DFT results

crystal	space group	system	functional	average volume per atom [Å³/atom]	experiment
cubic Al4PN3	P-43m, no. 215	-	PBEsol	12.6	-
novgorodovaite (CaCH2O3Cl)	-	-1% biaxial strain in the (001) plane	PET-MAD-S 1.6 (machine-learned potential)	11.7	unstrained CaCH2O3Cl (C2/m): volume 11.88 Å³/atom (diffraction)